Computed values

B2 TiRu [Pm-3m], at 4.5 GPa by DFT-PBE -> calculated energy gap 0.00 eV; vs lab value: TiRu (B2, Pm-3m) at ambient pressure: band gap = 0 eV (a metal, no gap)
alpha-Sn, +1.6% uniaxial strain along [001] by SCAN -> calculated energy gap 0.00 eV; vs lab value: unstrained Sn (Fd-3m): band gap = 0 eV (at an unstated temperature)
tetragonal Au1 Br1 [P4_2/ncm] by PBE0@PBE -> calculated energy gap 3.16 eV
monoclinic Hf1 Mg4 O8 Si1 [C2/m] by DFT (r2SCAN) -> calculated energy gap 4.02 eV
tetragonal Bi2 O1 Se2 [P4/nmm] by PBE+D3(BJ) -> calculated energy gap 0.78 eV
trigonal Cd1 S1 Se1 Zn1 [P3m1], -0.5% biaxial strain in the (0001) plane by DFT-PBE -> calculated energy gap 1.08 eV; vs lab value: Cd0.5Zn0.5S0.5Se0.5 (wurtzite, P63mc): band gap = 2.45 eV (film, 300 K, optical transmission)
monoclinic Ge1 S1 Se1 Sn1 [P2_1/m], -0.5% biaxial strain in the (001) plane by HSE06@PBE -> calculated energy gap 0.93 eV
monoclinic Cr1 Cs1 P2 Se7 [C2] by DFT (r2SCAN) -> calculated energy gap 1.37 eV
hexagonal ordered W0.25Mo0.75Se2 [P-6m2], -1% uniaxial strain along [1-100] by rev-vdW-DF2 -> calculated energy gap 0.86 eV
Sr4AlVO8 [C2/m] by hybrid DFT (HSE06) -> calculated energy gap 2.27 eV
hexagonal As1 In3 P2 [P6_3mc] by PBE0@PBE -> calculated energy gap 1.77 eV
orthorhombic Bi1 F8 Ta1 [Cmmm] by PBE0@PBE -> calculated energy gap 5.75 eV
orthorhombic Co1 Ni3 Si8 [Pmmm], at 5 GPa by DFT (r2SCAN) -> calculated energy gap 0.00 eV
R-Nb2O5, +2% biaxial strain in the (001) plane by DFT (LDA) -> calculated energy gap 1.53 eV; vs lab value: Nb2O5 (phase not stated): band gap = 3.4 eV (n-type)
orthorhombic ordered Ge0.875Si0.125 [Amm2] by hybrid DFT (HSE06) -> calculated energy gap 0.82 eV
rhombohedral Li1 O6 Rb1 Ta2 [R3m] by HSE06@PBE -> calculated energy gap 4.38 eV
monoclinic Al2 Ge1 O7 Si1 [Cm] by PBEsol0 -> calculated energy gap 5.99 eV
Fe5Co2Pt2Pd [P4/mmm] by DFT-PBEsol -> calculated energy gap 0.00 eV
GaAlN2 [P3m1], +0.75% biaxial strain in the (0001) plane by TPSS -> calculated energy gap 2.60 eV
trigonal C4 Ge4 Si5 Sn3 [P3m1], at 2.5 GPa by DFT (LDA) -> calculated energy gap 0.00 eV
monoclinic As2 Ga3 In1 N2 [Pm] by DFT (r2SCAN) -> calculated energy gap 0.00 eV
trigonal Al1 Ga1 In1 P3 [P3m1] by GW (G0W0@LDA) -> calculated energy gap 1.63 eV
CaSi2 [Pnma], on the lattice of BaSi2 by HSE06@PBE -> calculated energy gap 1.44 eV; vs lab value: unstrained CaSi2 (3-layer polytype, R-3m): band gap = 0 eV (metallic, no gap)
Ga3As2Sb [I-4m2] by PBE0 -> calculated energy gap 1.48 eV
LiZnPTe4 [I-4] by BLYP -> calculated energy gap 0.43 eV
orthorhombic Mo1 Si6 W2 [C222], +2% biaxial strain in the (001) plane by revPBE -> calculated energy gap 0.00 eV
hexagonal Mo1 Se1 Te1 [P-6m2], -2.25% biaxial strain in the (0001) plane by HSE06@PBE -> calculated energy gap 0.75 eV
trigonal Al2 In1 N4 Sc1 [P3m1], -2.25% biaxial strain in the (11-20) plane, other dimensions held by hybrid DFT (HSE06) -> calculated energy gap 2.87 eV
ZrTiCrN3 [P3m1], on the lattice of ZrTiMoN3 by DFT (LDA) -> calculated energy gap 0.00 eV
rhombohedral Ge1 S1 Sn1 Te1 [R3m], +3.38% shear strain between [1-100] and [0001] by HSE06@PBE -> calculated energy gap 0.46 eV
tetragonal O2 Zr1 [P4_2/nmc], +1.5% biaxial strain in the (001) plane by AM05 -> calculated energy gap 3.67 eV; vs lab value: unstrained O2 Zr1 (tetragonal, P42/nmc): band gap = 5.8 eV
AgCoO2 [R-3m], +4.5% shear strain between [0001] and [11-20] by hybrid DFT (HSE06) (remark: doubtful: the step to a band edge, which was taken from another method's bands, may not hold here) -> calculated energy gap 2.71 eV